tetragonal ordered Zr₀.₅Hf₀.₅O₂ (space group P4/mmm, tetragonal) (using the ZrTiO₄ cell parameters) was studied in DFT (r2SCAN), where its effective mass of electrons equals 0.82 m₀.

Within DFT (r2SCAN), rhombohedral PbMnCl₆ (space group R3, rhombohedral) (remark: doubtful: it includes the strain energy of another functional's geometry) is found to have a formation energy per atom of -1.20 eV atom⁻¹.

Within WC, BaSrTiNbO6 (space group F-43m) is found to have a DOS within ~0.2 eV of E_F of 0.206 states/eV per atom.

orthorhombic AlIn₂AsSb₂ (space group F222, orthorhombic) (+3% biaxial (001) strain at constant perpendicular cell length) was studied in DFT-PBEsol, where its DOS within ~0.2 eV of E_F equals 0.426 states/eV per atom, its total energy per atom referenced to zero strain equals 17.88 meV atom⁻¹ and its ⟨σ_∥⟩ (tension positive) equals 3.710 GPa.

Heusler FeCo₂Ge (space group Fm-3m, cubic) was studied in DFT-PBEsol, where its average Fermi velocity equals 2.692 10⁵ m/s and its largest local magnetic moment (spin contribution) equals 2.743 μB.

Within DFT-PBEsol, trigonal NiFeSbI (space group P3m1, trigonal) is found to have a formation energy per atom of 0.10 eV atom⁻¹.

Within DFT-PBE, cubic cesium lead chloride (space group Pm-3m, cubic) is found to have a ρ_calc of 3.937 g/cm^3, a nearest-neighbor distance averaged over all atoms of 3.103 Å, an a of 5.732 Å and a ⟨d_NN⟩ (Cl site, 2-fold coordination) of 2.866 Å. Experiment gives it a density of 4.168 g/cm³ (cubic perovskite, 323 K, X-ray) and a = 5.605 Å (perovskite, high-temperature form, above 47 C).

Within GFN1-xTB (tight binding), SnSi9 (space group I-4) is found to have a hole effective mass (harmonic mean over directions) of 0.274 m₀, a G_H of 43.45 GPa, a Hill-averaged Young's modulus of 111.5 GPa, an elastic constant C11 of 135.4 GPa and an elastic constant C12 of 56.50 GPa.

A15 niobium-germanium (under biaxial strain of +2% in the (110) plane) was studied in DFT-PBEsol, where its DOS within ~0.2 eV of E_F equals 1.226 states/eV per atom.

Within DFT (r2SCAN), triclinic MnCuO₂ (space group P-1, triclinic) (under 4.5 GPa pressure) is found to have an a of 2.851 Å, a cell length b of 3.060 Å, a unit-cell parameter c of 5.863 Å, a ρ_calc of 5.647 g/cm^3, a nearest-neighbor distance averaged over all atoms of 1.845 Å and a distance from oxygen to the closest atom in its first coordination shell of 1.822 Å. When MnCuO2 (crednerite, C2/m) at ambient pressure is measured, the density is 5.3 g/cm³. When MnCuO2 (triclinic distorted delafossite, C-1 setting, P-1) is measured, a = 5.575, b = 2.88, c = 5.893 Å (2 K, neutron powder diffraction, on the paper's own axes).

rhombohedral SbFeO₃ (space group R3m, rhombohedral) was studied in DFT (LDA), where its min. optical phonon freq. at Γ (imag. as negative) equals 146.3 cm-1.

Within DFT-PBE, cubic Pb₂LiO₆I (space group Fm-3m, cubic) (under biaxial strain of -3% in the (111) plane) is found to have a calculated direct band gap of 2.424 eV.